With PBEsol, we obtain for C3Ti4 (#65) a ΔHf of -0.9 eV/atom.
Calculations on Na2PRb (#225) with DD-RSH-CAM yield a computed energy gap of 1.7 eV.
With PBEsol, we obtain for AlSnTi2 (#119) a ΔHf of -0.4 eV/atom.
Calculations on SiV5 (#65) with PET-OMat-S (machine-learned potential) yield a K0 of 184 GPa.
With PET-MAD-S 1.6 (machine-learned potential), we obtain for Pd5RuSi4Ta2 (#139) a Hill-averaged shear modulus GH of 30.22 GPa, a Young's modulus (Voigt–Reuss–Hill average) of 86.18 GPa, a highest zone-center phonon frequency of the computed cell of 314.9 cm-1, a polycrystalline Poisson's ratio ν (Hill average) of 0.426, an isotropic aggregate VP of 4.677 km/s and an isotropic aggregate VS of 1.679 km/s.
With PBEsol, we obtain for InLu2OSc (#123) a K0 of 100 GPa.
Calculations on CuAu-ordered copper indium disulfide (#115) with HSE06 yield a volume per atom of 21 Å^3/atom. In the lab, CuInS2 (I-42d) shows a volume of 21.22 Å³/atom (diffraction).
Calculations on CsK2OCl (P4/mbm) with v2-sregTM (remark: doubtful) yield a directionally averaged hole effective mass (harmonic mean) of 0.868 mₑ.
With LAK, we obtain for Al3RuTa2 (#166) (on the lattice of Hf2RuAl3) a near-Fermi-level density of states (DOS, window half-width ≈ 0.2 eV) of 0.697 states/eV per atom.
With PBEsol, we obtain for AuCa4Cu (#97) (+1% biaxial strain in the (001) plane) a volume per atom of 28 Å^3/atom.
With PBEsol+D3, we obtain for rock-salt strontia (#225) a computed lowest direct band-gap energy E_dir of 3.226 eV. When it is measured, the smallest direct gap is 5.79 eV (NaCl type, single crystal, 2 K, direct gap at X point).
With HSE06, we obtain for FeInLa2O6 (#148) (on the lattice of La2GaFeO6) a magnetic moment of 0.5 Bohr magnetons per atom.